crystal & symmetry & case & theory & remark & result & observed \\
\hline
Cs$_4$Mn$_3$ZnF$_{12}$ & R-3m, no. 166 & - & PBE+U & - & maximum spin magnetic moment on a single atom 4.670 μ_B & - \\
CrN & I4/mmm, no. 139 & +2% uniaxial strain along [001], other dimensions held & revPBE & - & maximum spin magnetic moment on a single atom 2.182 μ_B & unstrained CrN (phase not stated): ordered moment = 2.4 μB (for Cr, 77 K) \\
tetragonal PbVO$_3$ & - & spins alternating (110) planes & HSE06 & - & maximum spin magnetic moment on a single atom 0.991 μ_B & - \\
Mn3S2Se & I-4m2 & -1.2% biaxial strain in the (001) plane & PBE & not the ground state & maximum spin magnetic moment on a single atom 4.354 μ_B; strain energy E$_s$ 1.090 meV/atom; direction-averaged in-plane stress σ$_{ip}$ (positive for tension) -0.510 GPa & - \\
Li$_2$NiMn$_3$O$_8$ & R-3m, no. 166 & +1% biaxial strain in the (0001) plane, other dimensions held & LDA+U & not the ground state & maximum spin magnetic moment on a single atom 3.105 μ_B & unstrained LiNi0.5Mn1.5O4 (cation-ordered cubic spinel, P4332): ordered moment = 2.8 μB (for Mn, 5 K, neutron powder diffraction) \\
RbMnBr$_3$ & P6$_3$/mmc, no. 194 & spins alternating (0001) planes & LDA+U & - & maximum spin magnetic moment on a single atom 4.536 μ_B & RbMnBr3 (CsNiCl3 type, P63/mmc): ordered moment = 3.6 μB (for Mn, extrapolated to 0 K, neutron diffraction) \\
CuSe$_2$O$_5$ & C2/c, no. 15 & -0.75% biaxial strain in the (010) plane & r2SCAN+D3(BJ) & not the ground state & maximum spin magnetic moment on a single atom 0.648 μ_B; strain energy E$_s$ 0.407 meV/atom; direction-averaged in-plane stress σ$_{ip}$ (positive for tension) -0.393 GPa & unstrained CuSe2O5 (monoclinic, C2/c): ordered moment = 0.52 μB (single crystal, for Cu, 6 K, single-crystal neutron diffraction) \\
Na4RuIrO6 & C2 & at 6 GPa & PBEsol & - & maximum spin magnetic moment on a single atom 1.149 μ_B & - \\
NiZrF$_6$ & Fm-3m, no. 225 & - & r²SCAN & - & maximum spin magnetic moment on a single atom 1.798 μ_B & - \\
ilmenite NiTiO3 & R-3 & +2.4% biaxial strain in the (0001) plane, other dimensions held & PBE & - & maximum spin magnetic moment on a single atom 1.543 μ_B; strain energy E$_s$ 15.77 meV/atom; direction-averaged in-plane stress σ$_{ip}$ (positive for tension) 10.11 GPa & unstrained NiTiO3 (ilmenite, R-3): ordered moment = 2.25 μB (for Ni) \\
Be3CoO4 & Amm2 & - & r2SCAN+rVV10 & not the ground state & maximum spin magnetic moment on a single atom 2.389 μ_B & - \\
Sr$_3$MgCoO$_6$ & R-3c, no. 167 & spins alternating (0001) planes & PBEsol & - & maximum spin magnetic moment on a single atom 0.725 μ_B; ΔE vs. the FM-initialized calculation 60.76 meV per Co atom & - \\
W$_6$Co$_4$Ni$_2$C & Fd-3m, no. 227 & - & PBE & - & maximum spin magnetic moment on a single atom 0.000 μ_B & - \\
Ca$_2$MnNbO$_6$ & P2$_1$/c, no. 14 & - & PBE+U & - & maximum spin magnetic moment on a single atom 3.840 μ_B & - \\
Ta$_3$V$_4$ReO$_{20}$ & Pm, no. 6 & - & PBE+U & - & maximum spin magnetic moment on a single atom 0.990 μ_B & - \\
VSSe & - & sheet & BLYP & - & maximum spin magnetic moment on a single atom 1.073 μ_B & - \\
BaSrMn$_2$O$_6$ & P-6m2, no. 187 & spins ferromagnetic & PBEsol & - & maximum spin magnetic moment on a single atom 2.684 μ_B & - \\
Li$_2$NiW$_2$O$_8$ & P-1, no. 2 & -1.5% biaxial strain in the (010) plane & PBEsol & - & maximum spin magnetic moment on a single atom 1.510 μ_B; strain energy E$_s$ 3.898 meV/atom; direction-averaged in-plane stress σ$_{ip}$ (positive for tension) -3.617 GPa & Li2NiW2O8 (P-1): ordered moment = 1.8 μB (for Ni, at 1.5 K, by neutron diffraction, on a powder) \\
Li$_4$Co$_3$OF$_8$ & Cm, no. 8 & +2% biaxial strain in the (100) plane & HSE06 & - & maximum spin magnetic moment on a single atom 2.667 μ_B & - \\
NiO & R-3m & - & LDA+U & - & maximum spin magnetic moment on a single atom 1.709 μ_B & ordered moment = 2 μB (rhombohedral, for Ni, neutron diffraction) \\
NiSeO$_3$ & Pnma, no. 62 & - & PBE+U & - & maximum spin magnetic moment on a single atom 1.790 μ_B & ordered moment = 2.11 μB (perovskite, for Ni, 2.3 K, neutron powder diffraction) \\
CrBr$_2$ & C2/m, no. 12 & at 3 GPa & rVV10 & not the ground state & maximum spin magnetic moment on a single atom 3.462 μ_B & - \\
CuFeSiO$_4$ & Pnma, no. 62 & - & r²SCAN & - & maximum spin magnetic moment on a single atom 3.820 μ_B & - \\
BaCaFeNbO6 & F-43m & - & AM05 & not the ground state & maximum spin magnetic moment on a single atom 3.905 μ_B & - \\
SrMnSbF & P4/nmm, no. 129 & -0.75% biaxial strain in the (001) plane & PBEsol & - & maximum spin magnetic moment on a single atom 3.491 μ_B; strain energy E$_s$ 0.621 meV/atom; direction-averaged in-plane stress σ$_{ip}$ (positive for tension) -0.567 GPa & - \\
Sb$_2$TaVO$_8$ & P-1, no. 2 & - & r²SCAN & - & maximum spin magnetic moment on a single atom 0.000 μ_B & - \\
Ca$_2$TiMnO$_6$ & Fm-3m, no. 225 & - & PBE+U & not the ground state & maximum spin magnetic moment on a single atom 2.725 μ_B & - \\
Cu$_2$Co$_3$MoO$_8$ & R-3m, no. 166 & - & r²SCAN & - & maximum spin magnetic moment on a single atom 2.790 μ_B & - \\
EuMn$_2$C$_2$ & Fddd, no. 70 & - & PBE+U & - & maximum spin magnetic moment on a single atom 6.640 μ_B & - \\
InNiHfF$_7$ & Cmcm, no. 63 & - & PBE+U & - & maximum spin magnetic moment on a single atom 1.860 μ_B & - \\
La$_2$NiAlO$_6$ & P4/mmm, no. 123 & - & PBE & doubtful & maximum spin magnetic moment on a single atom 0.344 μ_B & - \\
CoZnO3 & R-3 & +1% uniaxial strain along [0001], other dimensions held & PW91 & - & maximum spin magnetic moment on a single atom 0.660 μ_B & - \\